As measured, Na (Im-3m) has a volume of 37.71 Å³/atom (5 K, diffraction). Within DFT (r2SCAN), Na (space group Im-3m) is found to have an average volume per atom of 37.5 A^3/atom.